DFT results

| compound | symmetry | system | theory | remark | result | experimental value |
|---|---|---|---|---|---|---|
| B2 W0.5Mo0.5 (110) | - | 8.9 Å film | PBEsol | - | density of states within about 0.2 eV of the Fermi level 0.831 states/eV per atom | - |
| CuGaS2 (copper gallium disulfide) | Pmn21 | - | PET-MAD-S 1.6 (machine-learned potential) | - | lowest optical phonon at the zone centre (negative if imaginary) 61.84 cm⁻¹ | - |
| B20 NiSi | P213 | (001) surface, 4.5 Å film | PBEsol | - | surface energy 1.19 J/m2 | - |
| AgP2BiS6 | - | Pb incorporated on the P sublattice (site 1 of 2) in a sheet, 1 in 6 | r2SCAN | doubtful | net spin moment of the cell 0.954 μB | - |
| AgCu3O2 (110) | Cmce | 4.4 Å film | PBEsol+U+D3 | doubtful: it includes the strain energy of another functional's geometry | surface energy 1.37 J/m2 | - |
| ReNCl4 (rhenium nitride tetrachloride) | I4 | neutral Re vacancy defect, 24-atom cell, from the pure elements | rev-vdW-DF2 | - | formation energy 6.04 eV | - |
| AgGaTe2 (silver gallium telluride) | I-42d | - | PBEsol | - | lattice constant a 6.284 Å; lattice constant c 12.13 Å; density 6.002 g/cm³; mean distance to the nearest neighbour 2.665 Å; shortest distance between two atoms 2.638 Å | a = 6.301, c = 11.96 Å (chalcopyrite, 298 K), density 6.08 g/cm³ (chalcopyrite, 298 K) |
| YScInN3 (110) | I4mm | 4.7 Å film | r2SCAN+rVV10 | - | surface energy 1.21 J/m2 | - |
| NbW2 | Fmmm | (100) surface, 4.8 Å film | r2SCAN | - | calculated band gap 0.00 eV | - |
| GaSe | - | neutral Se-on-Ga antisite in a sheet, 36-atom cell, Se-rich | SevenNet-0 (machine-learned potential) | - | formation energy 0.66 eV | - |
| PtNi4Al5 (110) | P4/mmm | 6.1 Å film | r2SCAN | doubtful: it includes the strain energy of another functional's geometry | surface energy 1.64 J/m2 | - |
| PdPt3 | Pm-3m | (111) surface, 9.1 Å film | PBEsol | - | density of states within about 0.2 eV of the Fermi level 1.994 states/eV per atom | - |
| ordered NiSe0.5Te0.5 | P4mm | sheet, 1 layer | PBE+D3(BJ) | - | formation energy -0.01 eV/atom | - |
| WMoTe4 | C2/m | sheet, 1 layer | PBE | - | electron affinity 3.58 eV | - |
| ordered Si0.5Ge0.5 | Pmma | under -1.2% of biaxial strain in the (100) plane ({110} on the underlying cubic axes) | PBEsol | - | calculated widest gap near the Fermi level 0.260 eV; calculated gap between filled and empty levels 0.260 eV | Si0.5Ge0.5 (alloy, amorphous): optical gap 1.45 eV (film, hydrogenated a-Si,Ge:H, about 50 at.% Ge, glow discharge, Tauc plot) |
| ordered MnPS1.5Te1.5 | Cm | - | rev-vdW-DF2 | - | density of states within about 0.2 eV of the Fermi level 0.343 states/eV per atom; spin polarisation near the Fermi level 45.92 %; largest spin moment on one atom 4.008 μB | - |
| ordered Ba0.75Ca0.25 | P63/mmc | neutral interstitial C atom, 24-atom cell | PBE | - | density of states within about 0.4 eV of the Fermi level 1.663 states/eV per atom | - |
| thortveitite-type magnesium pyroarsenate (110) | - | 15.3 Å film | HSE06@PBE | doubtful: the cells may differ in a second way, such as a distortion that only some of them made, so their differences needn't come from the stated change | calculated smallest direct gap 5.485 eV | - |
| CoTe2 (cobalt ditelluride) | Pnnm | (010) facet, 15.5 Å film | r2SCAN | - | calculated band gap 0.00 eV | bulk CoTe2 (Pnnm): band gap 0 eV (a metal, no gap) |
| rock-salt calcium selenide (110) | - | 6.2 Å film | LDA | - | surface energy 1.08 J/m2 | - |
| Ir2ZnSi2 | P-3m1 | - | PBE | - | density of states within about 0.2 eV of the Fermi level 0.313 states/eV per atom | - |
| Zr2N (100) | P42/mnm | 8.1 Å film | PBE | - | density of states within about 0.2 eV of the Fermi level 1.011 states/eV per atom | - |
| In4SbP3 | P-43m | C substituting for P, 1 in 12 | PBE | - | calculated gap between filled and empty levels 0.000 eV | - |
| ordered Hf0.25Ti0.75N | R-3m | - | PBE | - | density of states within about 0.4 eV of the Fermi level 0.380 states/eV per atom | - |